DFT results

ZnCa2F6 [P-3m1] / mBEEF / effective mass of electrons: 0.58 mₑ
GaInKNaF6 [F-43m], sheared by +3% between the [001] and [110] axes / r2SCAN (remark: without LO-TO splitting) / highest Γ-point phonon frequency: 539 1/cm
LiLuC [F-43m] / PET-OMAD-S+D3(BJ) (machine-learned potential) / longitudinal sound speed in the polycrystalline material: 5.430 km/s / speed of sound (shear waves, polycrystal): 2.602 km/s / elastic Debye temperature θD: 369.6 K
L12 TiPd3 [Pm-3m], -1.5% biaxial strain in the (111) plane / PBEsol (remark: without LO-TO splitting) / highest Γ-point phonon frequency: 243 1/cm
SrSe3 [P-42_1m] / GLLB-SC / computed energy gap: 2.2 eV
Ca2N2S [C2/c], uniaxial [010] strain of +1.6%, laterally clamped / HSE06 (remark: doubtful) / computed energy gap: 0.2 eV
PtPdSb [F-43m] / mBEEF / volume: 19 Å3/atom
Si2Se3 [R-3m] / mBEEF / electronic DOS in a window of about ±0.2 eV centered on the Fermi energy: 0.245 states/eV per atom
Al3CuNiRh [P4mm] / r2SCAN / volume: 13 Å3/atom
PtMnTe4 [P2/m] / r²SCAN+rVV10 (remark: not the ground state) / density: 8.156 g/cm^3 / average nearest-neighbor distance ⟨dNN⟩: 2.705 Å / unit cell dimension a: 5.564 Å / b-axis lattice constant: 4.010 Å / c-axis length: 6.940 Å / lattice angle β of the conventional cell: 90.13 °
double perovskite MgBa2TeO6 / v2-sregTM (remark: doubtful) / directional harmonic mean hole mass ⟨1/mh*⟩⁻¹: 1.274 mₑ
AuAg2SbTe4 [I-42m] / PBEsol / lowest zone-center optical phonon frequency (negative if imaginary): 27.32 1/cm
Zr3MgN [Pm-3m] / vdW-DF / ΔHf: -0.8 eV per atom
GaKO2 [P6_3/mmc] / LDA / K0: 132 GPa
CuInS2 [P3m1] / r2SCAN (remark: without LO-TO splitting) / highest Γ-point phonon frequency: 356 1/cm [lab value: CuInS2 (I-42d): highest zone-centre phonon = 328 cm⁻¹ (infrared spectroscopy)]
BaSrTiNbO6 [F-43m] / MACE-MPA-0 (machine-learned potential) / volume: 13 Å3/atom
IrRbS2 [R-3m] / RPA@r²SCAN / ΔHf: -0.5 eV per atom
Ni2ReTi3 [P4/mmm], -1.5% axial strain in the [100] direction / r²SCAN+rVV10 / volume: 14 Å3/atom
HfWSi2 [P2_1/m] / PBEsol / electronic DOS in a window of about ±0.2 eV centered on the Fermi energy: 0.329 states/eV per atom / GH: 105.8 GPa / E_VRH: 268.3 GPa / polycrystalline Poisson's ratio ν (Hill average): 0.268 / longitudinal sound speed in the polycrystalline material: 5.431 km/s / speed of sound (shear waves, polycrystal): 3.056 km/s
ZrNiSi [Pnma] / LDA / electronic DOS in a window of about ±0.4 eV centered on the Fermi energy: 0.493 states/eV per atom
IrRuMnNb [F-43m], (111) biaxial strain, ε = +1% / HSE12s / electronic DOS in a window of about ±0.2 eV centered on the Fermi energy: 0.108 states/eV per atom / spin polarization near EF: 2.06 % / highest spin magnetic moment among all atomic sites: 4.423 Bohr magnetons / E_strained − E_unstrained: 4.293 meV atom⁻¹ / average in-plane stress (tensile positive): 4.549 GPa
In3Ti [I4/mmm] / optB88-vdW / computed energy gap: 0.0 eV
WY6O12 [R-3], -1.2% axial strain in the [0001] direction / PBEsol / lowest zone-center optical phonon frequency (negative if imaginary): 110.0 1/cm
CuLi4AsBrCl [Imm2] / evGW@r²SCAN / computed minimum direct band gap: 2.666 eV